Computed values

[DFT (PBE)] Ni3IrSi4 in Pm, neutral Si-on-Ni antisite (site 1 of 3), 32-atom cell: DOS near EF (about ±0.4 eV) = 0.307 states/eV per atom
[HSEsol] In2GaAsP2 in Cc, (010) surface, 6.2 Å film: computed Eg^dir = 1.475 eV
[DFT (PBE)] Ti2HfCN2 in I4mm: ρ_calc = 8.189 g/cm3, average nearest-neighbour interatomic distance = 2.120 angstrom, average nearest-neighbor distance around Ti (CN = 6) = 2.192 angstrom
[PET-OMat-S (machine-learned potential)] niobium molybdenum arsenide NbMoAs2 in Imm2, (100) surface plane, thickness t = 6.7 Å: γ_surf = 1.7 J m⁻²
[DFT-LDA] chromium telluride Cr3Te in Fm-3m, (110) surface plane, thickness t = 4.2 Å: DOS near EF (about ±0.2 eV) = 1.339 states/eV per atom, highest spin moment of any atom = 0.000 μB
[PBEsol+D3] HgCd2SeTe2(11-20) in P3m1, thickness t = 9.0 Å: ionisation energy = 5.3 eV
[HSE06@PBE] MoSTe in Cm, sheet, 2 layers: computed Eg^dir = 1.465 eV
[DFT-LDA] vanadium oxide VO2, (100) film, ca. 11 Å thick: work function Φ = 6.2 eV
[DFT-LDA] WC-type MoN(11-20) in P-6m2, thickness t = 5.7 Å (remark: doubtful: it includes the strain energy of another functional's geometry): γ_surf = 2.6 J m⁻²
[DFT (PBEsol)] Ni, (0001) film, ca. 12 Å thick: work function Φ = 5.2 eV
[HSE06@PBE] orthorhombic GeS in Pnma, sheet, layer number N = 1: E_vac − E_CBM = 3.1 eV [measured: GeS (Pnma): electron affinity = 4.11 eV (photoemission ionisation energy minus band gap)]
[SevenNet-0 (machine-learned potential)] Ti3SiO8 in P-4m2: energy relative to the composition-weighted average of SiO2 and TiO2 in their I-42d forms = -5.063 meV atom⁻¹
[r2SCAN meta-GGA] In2Ge2O7 in Fd-3m, Sb substituting for Ge, 1 in 8: unit cell dimension a = 9.838 angstrom, ⟨d⟩ from the doped site to its 6 NNs = 1.971 angstrom, relative change in volume per atom = 3.099 %
[DFT (PBEsol)] cobalt platinum nickel silicide CoPtNi6Si8 in Pm: DOS near EF (about ±0.4 eV) = 0.275 states/eV per atom, energy relative to the composition-weighted average of PtNi3Si4 and CoNi3Si4 in their Pm forms = -5.050 meV atom⁻¹
[PBE0@PBE] Cd2SeTe in R3m, neutral tellurium vacancy (V_Te), 28-atom host supercell: computed widest band gap in the vicinity of the Fermi level = 2.252 eV, computed E_LUMO − E_HOMO = 2.252 eV
[MEAM (force field)] intermetallic PtCu5(100) in C2/m, thickness t = 20.9 Å: γ_surf = 1.3 J m⁻²
[r²SCAN+D3(BJ)-ATM] B1 TaC: average volume per atom = 11 Å³/atom [measured: volume = 11.04 Å³/atom (diffraction)]
[PBE+D3(BJ)] Sb2S3 in C2/m, sheet, 2 layers: ionisation energy = 5.8 eV
[r2SCAN meta-GGA] TaSiC2(11-20) in R3m, thickness t = 8.0 Å: work function Φ = 4.2 eV
[DFT-LDA] Cd2SiGeAs4 in I-4: formation enthalpy = -0.1 eV atom⁻¹
[WC] lithium cobalt fluoride LiCoF4 in P21/c, (010) surface plane, thickness t = 9.6 Å (remark: not the ground state): magnetic moment = 0.7 μ_B/atom
[r2SCAN meta-GGA] rubidium lanthanum sulfide RbLaS2 in R-3m, neutral sulfur vacancy (V_S), 28-atom host supercell (remark: doubtful: the moment doesn't fit the electron count, so bands are partly filled on this k-mesh): total magnetization of the cell = 1.098 μB, highest spin moment of any atom = 0.042 μB
[DFT (PBE)] HfSe2, sheet: mean in-plane stiffness (2D Young's modulus) = 72.89 N/m
[WC] magnesium cadmium gallium oxide MgCdGa4O8 in R3m (remark: doubtful: it includes the strain energy of another functional's geometry): formation enthalpy = -1.9 eV atom⁻¹
[DFT (PBEsol)] intermetallic Fe2Co5(100) in C2/m, thickness t = 8.1 Å: average nearest-neighbour interatomic distance = 2.372 angstrom, geometric slab thickness excluding atomic radii = 7.314 angstrom, min. internuclear distance = 2.331 angstrom
[optB88-vdW] FeOCl in Pmmn, sheet, number of layers: 3 (remark: not the ground state): magnetic moment = 1.4 μ_B/atom
[PBE+D2] yttrium boride YB4 in P4/mbm, (100) surface plane, thickness t = 14.0 Å (remark: doubtful: it includes the strain energy of another functional's geometry): γ_surf = 3.1 J m⁻²
[DFT (PBEsol)] intermetallic MoPt(100) in Pmma, thickness t = 11.3 Å (remark: doubtful: it includes the strain energy of another functional's geometry): γ_surf = 2.8 J m⁻²
[DFT (PBEsol)] D03 Ta3W in Fm-3m: DOS near EF (about ±0.4 eV) = 1.040 states/eV per atom
[CHGNet 0.3.0 (machine-learned potential)] zinc-blende GeC: K0 = 203 GPa
[PET-MAD-S 1.6 (machine-learned potential)] WGeSi in I4mm: K0 = 189 GPa
[r2SCAN meta-GGA] Sn2SiGe3 in Imm2, (100) surface, 6.3 Å film, hydrogen-capped: ionisation energy = 4.7 eV